Simulation summary

crystal & symmetry & case & method & volume per atom [Å³/atom] & expt. \\
\hline
hexagonal La2O2S & P-3m1 & +1.6% biaxial strain in the (0001) plane & DFT (PBEsol) & 19.6 & unstrained La2O2S (P-3m1): volume = 19.70 Å³/atom (diffraction) \\
Cs2NaYCl6 & No. 225 & - & DFT (PBEsol) & 30.3 & volume = 30.97 Å³/atom (diffraction) \\
B20 PtAl & - & - & r2SCAN meta-GGA & 14.5 & - \\
AuCu3-type YIn3 & - & - & DFT-LDA & 23.0 & volume = 24.33 Å³/atom (diffraction) \\
zincblende BeSe & No. 216 & - & r²SCAN+D3(BJ) & 17.0 & - \\
WMoCAl & No. 156 & - & MACE-MPA-0 (machine-learned potential) & 13.1 & - \\
fcc Au & - & - & DFT-LDA & 16.5 & volume = 16.96 Å³/atom (diffraction) \\
LuRu & No. 221 & - & DFT-LDA & 17.2 & volume = 18.45 Å³/atom (diffraction) \\
B2 CoAl & No. 221 & under 12 GPa & PET-OMAD-S (machine-learned potential) & 10.6 & - \\
LaPb3 & No. 221 & under 2 GPa & PET-OMAD-S (machine-learned potential) & 28.3 & LaPb3 (Pm-3m) at ambient pressure: volume = 29.52 Å³/atom (diffraction) \\
TiNb3 & No. 123 & - & r2SCAN meta-GGA & 17.8 & - \\
2H-AlN & - & under 4.5 GPa & PET-OMAD-S (machine-learned potential) & 10.2 & AlN (P63mc) at ambient pressure: volume = 10.43 Å³/atom (diffraction) \\
calcite-type NaNO3 & - & - & PET-OMAD-S (machine-learned potential) & 12.5 & volume = 12.69 Å³/atom (diffraction) \\
CaBr2 & Fm-3m & - & DFT (PBEsol) & 29.2 & CaBr2 (Pnnm): volume = 32.74 Å³/atom (diffraction) \\
YGaN2 & P3m1 & -2.25% biaxial strain in the (11-20) plane & DFT-LDA & 14.0 & - \\
Be2C & Fm-3m & - & PBE+D3(BJ) & 6.6 & volume = 6.77 Å³/atom (diffraction) \\
ordered Sc0.5Al0.5N & No. 156 & - & PW91 & 12.6 & - \\
Ti2InC MAX phase & - & - & PET-OMat-S (machine-learned potential) & 15.2 & - \\
wurtzite ZnO & - & under 12 GPa & r2SCAN meta-GGA & 11.1 & ZnO (P63mc) at ambient pressure: volume = 11.90 Å³/atom (293 K, diffraction) \\
halite (NaCl) & - & - & PET-OMAD-S (machine-learned potential) & 22.1 & volume = 22.42 Å³/atom (295 K, diffraction) \\
rhombohedral perovskite KNbO3 & - & under 4 GPa & DFT (PBEsol) & 12.5 & KNbO3 (P4mm) at ambient pressure: volume = 12.98 Å³/atom (diffraction) \\
Zr4CN3 & No. 221 & - & DFT (PBE) & 12.4 & - \\
fcc Rh & - & - & DFT (PBE) & 14.2 & volume = 13.75 Å³/atom (diffraction) \\
PtCuAl2 & No. 123 & - & PET-OMat-S (machine-learned potential) & 14.0 & - \\
TiMoGe & No. 156 & - & r2SCAN meta-GGA & 16.5 & - \\
K2S & Fm-3m & at 4 GPa & r²SCAN+D3(BJ) & 28.6 & K2S (Fm-3m) at ambient pressure: volume = 33.65 Å³/atom (diffraction) \\
ZrRuSi & No. 216 & - & MACE-MPA-0 (machine-learned potential) & 18.4 & ZrRuSi (P-62m): volume = 15.78 Å³/atom (diffraction) \\
rock-salt CaS & Fm-3m & at 4 GPa & DFT (PBEsol) & 21.1 & CaS (Fm-3m) at ambient pressure: volume = 23.03 Å³/atom (diffraction) \\
B19 WIr & - & - & r2SCAN meta-GGA & 14.9 & volume = 14.78 Å³/atom (diffraction) \\
RuRhAgAl & No. 216 & - & r2SCAN meta-GGA & 14.4 & - \\
vacancy-ordered double perovskite Cs2ZrCl6 & - & - & PET-MAD-S 1.6 (machine-learned potential) & 32.1 & volume = 31.50 Å³/atom (diffraction) \\
monoclinic ZrO2 & P21/c & at 3 GPa & DFT (PBEsol) & 11.4 & ZrO2 (P21/c) at ambient pressure: volume = 11.73 Å³/atom (298 K, diffraction) \\